Calculated properties

Compound & Symmetry & Functional & Result & measured \\
\hline
ThSi2 & I41/amd & DFT (r2SCAN) & atomic volume 21 Å³ per atom & volume = 20.35 Å³/atom (diffraction) \\
Ag$_{4}$SbS$_{5}$ & I4/m, no. 87 & DFT (r2SCAN) & ρλ along the worst axis 34.7 ×10⁻¹⁶ Ω m² & - \\